| formula | space group | theory | result | lab value |
|---|---|---|---|---|
| Ca3YbVO5 | Cm | r2SCAN+U | density 5.44 g/cm3; decomposition energy ΔE<sub>d</sub> (compound minus competing phases) 81 meV atom⁻¹ | - |
| CuAl4O8H3 | R-3m | hybrid DFT (HSE06) | calculated E<sub>g</sub>^dir 4.19 eV | - |
| RhTe2 | Pnma | DFT (r2SCAN) | volume per atom 24.3 Å3/atom | RhTe2 (Pa-3): volume 22.27 Å³/atom (diffraction) |
| AuPS<sub>4</sub>Zn | I-4 | r2SCAN+rVV10 | formation enthalpy -0.37 eV per atom | - |